* Sr2AlNbO6 in Fm-3m, -1.5% biaxial strain in the (001) plane: HSE computed smallest valence-to-conduction band gap at the same k-point 4.559 eV, total energy per atom referenced to zero strain 5.991 meV/atom, average in-plane stress (σxx + σyy)/2 (tensile > 0) -5.620 GPa
* K₂SnF₆ in Fm3̄m, with the lattice vectors of Tl₂SnF₆: HSE06@PBE computed smallest valence-to-conduction band gap at the same k-point 7.828 eV
* Ca₂MgMoO₆ in C2/m: HSE computed smallest valence-to-conduction band gap at the same k-point 3.745 eV, 50th-percentile optical transition energy 8.918 eV
* Cd5Pb2S6Se in R3m: r²SCAN+D3(BJ) computed smallest valence-to-conduction band gap at the same k-point 1.503 eV
* LaInMgTeSe₂ in Pm: HSE computed smallest valence-to-conduction band gap at the same k-point 2.181 eV
* InGa₂Al₃Sb₆ in R3: HSE computed smallest valence-to-conduction band gap at the same k-point 0.955 eV
* palmierite-type Sr₃V₂O₈: LDA computed smallest valence-to-conduction band gap at the same k-point 3.845 eV [expt.: band gap 3.45 eV (powder, 295 K, UV-visible diffuse reflectance)]
* BaTi2SnO6 in P4/mmm: LDA computed smallest valence-to-conduction band gap at the same k-point 1.553 eV
* Ca3PbH2 in Cmcm: HSE computed smallest valence-to-conduction band gap at the same k-point 0.514 eV, Hill shear modulus 26.35 GPa, VRH Young's modulus 63.49 GPa, ν (Hill average) 0.204, longitudinal wave velocity of the polycrystalline aggregate 4.179 km/s, transverse acoustic velocity vT in polycrystalline form 2.547 km/s
* Be₆CdHgTe₈ in F4̄3m: HSE computed smallest valence-to-conduction band gap at the same k-point 1.898 eV, 50th-percentile optical transition energy 5.741 eV
* Sr₅Bi₂OTe in P4/mmm: GGA-PBEsol computed smallest valence-to-conduction band gap at the same k-point 0.706 eV
* Rb₂LaBiSe₄ in P2/m, under an applied pressure of 1 GPa: RS-DDH computed smallest valence-to-conduction band gap at the same k-point 2.718 eV
* C12H6Se6 in C2/c: HSE06+D3(BJ) computed smallest valence-to-conduction band gap at the same k-point 1.676 eV
* brannerite-type ZnV₂O₆, under biaxial strain of -3% in the (010) plane: HSE computed smallest valence-to-conduction band gap at the same k-point 3.582 eV [expt.: unstrained ZnV2O6 (C2/m): smallest direct gap 2.6 eV (powder, diffuse reflectance)]
* Hf₂Te₃SeCl₄ in Cm, with the lattice vectors of Hf₂Te₃SCl₄: evGW0@r²SCAN computed smallest valence-to-conduction band gap at the same k-point 1.718 eV
* Mg2AlNbO6 in Fm-3m: LDA computed smallest valence-to-conduction band gap at the same k-point 1.716 eV
* C₂₈H₁₂F₄N₄O₂S₂ in P1̄, under an applied pressure of 4 GPa: r²SCAN+D3(BJ) (remark: doubtful: the cell isn't fully relaxed) computed smallest valence-to-conduction band gap at the same k-point 0.421 eV
* Rb2ZnHgF6 in Fm-3m: WC computed smallest valence-to-conduction band gap at the same k-point 1.592 eV
* NaCdF₃ in R3c, ε_[112̄0] = +2%, uniaxial: HSE computed smallest valence-to-conduction band gap at the same k-point 5.497 eV, 50th-percentile optical transition energy 14.98 eV, total energy per atom referenced to zero strain 0.921 meV/atom, σ (uniaxial, tension positive) 1.144 GPa
* Na₂LuScTe₄ in P2/m: mBEEF computed smallest valence-to-conduction band gap at the same k-point 1.327 eV
* Cs₂SiH₆ in Fm3̄m, ε_[001] = +2%, uniaxial: LDA computed smallest valence-to-conduction band gap at the same k-point 2.638 eV
* Bi₂YS₄I in C2/m: GGA-PBEsol computed smallest valence-to-conduction band gap at the same k-point 1.284 eV
* Cs2InBiBr6 in Fm-3m, -1% biaxial strain in the (001) plane: WC computed smallest valence-to-conduction band gap at the same k-point 0.693 eV
* C₆H₁₆Cu₂N₂O₁₂ in P1̄, under an applied pressure of 0.5 GPa: rVV10 computed smallest valence-to-conduction band gap at the same k-point 0.462 eV
* CaLaPTe in R3m: SG4 computed smallest valence-to-conduction band gap at the same k-point 1.218 eV
* Mo₂S₂SeTe, isolated sheet: LDA computed smallest valence-to-conduction band gap at the same k-point 1.351 eV
* Ba2ZnS3 in Pnma, +1.6% biaxial strain in the (001) plane, other dimensions held: GW (G0W0 from r²SCAN) computed smallest valence-to-conduction band gap at the same k-point 3.293 eV [expt.: unstrained Ba2ZnS3 (Pnma): band gap 3.18 eV (powder, optical absorption spectrum)]
* Au2MoO4 in Fd-3m: HSE computed smallest valence-to-conduction band gap at the same k-point 1.976 eV
* MgZnO2 in I-42d, +1.5% biaxial strain in the (001) plane, other dimensions held: HSE computed smallest valence-to-conduction band gap at the same k-point 3.587 eV, hole effective mass (harmonic mean over directions) 1.151 m₀ [expt.: MgZnO2 (alloy, P63mc): band gap 4.5 eV (film)]
* Al₄CO₄ in Cmc2₁: evGW0@r²SCAN computed smallest valence-to-conduction band gap at the same k-point 6.512 eV, 50th-percentile optical transition energy 12.03 eV
* LiAgNaTaTe₄ in P222: r²SCAN computed smallest valence-to-conduction band gap at the same k-point 1.849 eV
* K₄Na₂SbBi in P6̄m2, uniaxially strained by -3.6% along [11̄00], zero transverse strain: PBE0 computed smallest valence-to-conduction band gap at the same k-point 1.224 eV